We ran LDA on BaAgPO4 (I-4) and found that its computed Eg is 2.35 eV.
We ran HSE06 on CsSrBiBr6 (P-31c, #163) (fixed CsCaBiBr6 cell) and found that its computed Eg is 4.65 eV.
When TiW (I41/amd, #141) is calculated with AM05, the electronic DOS in a window of about ±0.4 eV centered on the Fermi energy is 1.437 states/eV per atom.
We ran rev-vdW-DF2 on SeS (C2) and found that its cell volume per atom is 26.5 A^3/atom.
When beta-krypton difluoride is calculated with GLLB-SC, the directional harmonic mean hole mass ⟨1/mh*⟩⁻¹ is 1.811 m0.
We ran TM on MoCo3Pt2Ni2 (P-4m2, #115) (under 4 GPa pressure) and found that its electronic DOS in a window of about ±0.2 eV centered on the Fermi energy is 0.875 states/eV per atom, its degree of spin polarisation around EF is -56.79 % and its largest atomic spin magnetic moment is 1.860 μB.
We ran MVS on Au2CdSiS3Se (Cm, #8) and found that its me* is 0.43 m0.
We ran CHGNet 0.3.0 (machine-learned potential) on WHfO4 (P4/nbm, #125) and found that its cell volume per atom is 11.2 A^3/atom.
When CsSiS3 (P-1, #2) is calculated with r2SCAN, the me* is 0.94 m0.
When Cd7BeS6Se2 (P3m1, #156) is calculated with HSE06, the computed Eg is 1.67 eV.
We ran AM05 on MgHfN2 (I41/amd, #141) (remark: doubtful: it includes the strain energy of another functional's geometry) and found that its formation energy from the elements is -1.52 eV atom⁻¹.
When Mo8Sn (I4/mmm, #139) is calculated with PBEsol, the mass density is 10.21 g cm⁻³, the average distance from each atom to its closest neighbor is 2.648 Å, the a-axis length is 8.065 Å, the unit-cell parameter c is 4.431 Å and the mean distance between the molybdenum site and the 12 closest atoms is 2.842 Å.
We ran HSE06 on CsBiSSe (R3m, #160) (+1.6% biaxial strain parallel to (0001)) and found that its computed minimum direct band gap is 2.152 eV, its directional harmonic mean hole mass ⟨1/mh*⟩⁻¹ is 0.928 m0, its energy relative to the unstrained structure is 3.398 meV/atom and its half-trace of the in-plane stress tensor (compression negative) is 1.032 GPa.
Experiment gives WO3 (P21/c) a band gap of 2.7 eV (n-type). When WO3 (Pbcn) (+3.6% uniaxial strain along [001], other dimensions held) is calculated with HSE06, the computed Eg is 2.85 eV.
We ran rSCAN on MnPt3Se8 (C2/m, #12) (remark: doubtful: it includes the strain energy of another functional's geometry) and found that its formation energy from the elements is -0.48 eV atom⁻¹.
We ran MACE-MPA-0 (machine-learned potential) on Mn2Sn (P-62m, #189) and found that its Hill shear modulus is 33.84 GPa, its E_Hill is 89.46 GPa, its c11 is 137.5 GPa, its c12 is 79.09 GPa, its c13 is 54.26 GPa and its c33 is 113.4 GPa.
When V3W2Al (P4/mmm) is calculated with PBEsol+DMFT, the largest long-lived d-shell local moment in the paramagnetic state is 0.251 μB, the largest instantaneous d-shell moment m_inst is 1.871 μB and the mass enhancement m*/m is 1.222.
We ran vdW-DF-cx on Lu4CO3 (Cmmm, #65) and found that its electronic DOS in a window of about ±0.2 eV centered on the Fermi energy is 0.259 states/eV per atom.
When SiO2 (P42/mnm) is measured, the optical gap is 8.75 eV (single crystal, 290 K, optical absorption threshold). When alpha-cristobalite silica (P41212, #92) is calculated with HSE06, the computed minimum direct band gap is 7.422 eV and the directional harmonic mean hole mass ⟨1/mh*⟩⁻¹ is 1.667 m0.
We ran rVV10 on C6H5FN2S2 (P21/c) (remark: doubtful) and found that its directional harmonic mean hole mass ⟨1/mh*⟩⁻¹ is 3.581 m0.
We ran SOGGA11-X on N3Br (Cmc21) (at 4 GPa) and found that its computed minimum direct band gap is 4.953 eV.
We ran PBEsol on chalcopyrite CuInSe2 (I-42d) (+5.4% shear strain between [001] and [100]) and found that its energy relative to the unstrained structure is 6.975 meV/atom and its shear component of the stress tensor is 1.726 GPa.
When CrGeAl2 (I4/mmm, #139) (under 10 GPa pressure) is calculated with BEEF-vdW, the electronic DOS in a window of about ±0.4 eV centered on the Fermi energy is 0.585 states/eV per atom and the largest atomic spin magnetic moment is 1.704 μB.
We ran LAK on TiTa4Cr5 (P4/mmm) and found that its electronic DOS in a window of about ±0.2 eV centered on the Fermi energy is 1.281 states/eV per atom.
When Zr2Ti2Zn (Cmmm, #65) is calculated with PBEsol (remark: without LO-TO splitting), the highest optical phonon frequency at Γ is 238 1/cm.
We ran WC on Li4HF3 (Pm-3m, #221) (-0.75% [111] uniaxial strain) and found that its me* is 1.22 m0.
When Mg6MnO8 (Fm-3m) is calculated with vdW-DF2, the computed Eg is 2.15 eV.
We ran PET-OMat-S (machine-learned potential) on Mg3LiHg2 (P4/mmm, #123) and found that its formation energy from the elements is -0.20 eV atom⁻¹.
We ran LAK on MgHg2Se3 (P-3m1) and found that its electronic DOS in a window of about ±0.2 eV centered on the Fermi energy is 0.364 states/eV per atom.
We ran r2SCAN+D3(BJ) on InGaAlTe3 (Cm, #8) (+0.8% biaxial strain parallel to (001)) and found that its directional harmonic mean hole mass ⟨1/mh*⟩⁻¹ is 0.676 m0, its energy relative to the unstrained structure is 0.647 meV/atom and its half-trace of the in-plane stress tensor (compression negative) is 0.427 GPa.
When unstrained ZnS (phase not stated) is measured, the band gap is 3.6 eV (bulk). We ran r2SCAN on 15R-zinc sulfide (+4.5% biaxial strain in (0001), no Poisson relaxation) and found that its computed Eg is 2.24 eV.
We ran PBEsol on LaCdPS (R-3m, #166) and found that its me* is 0.18 m0.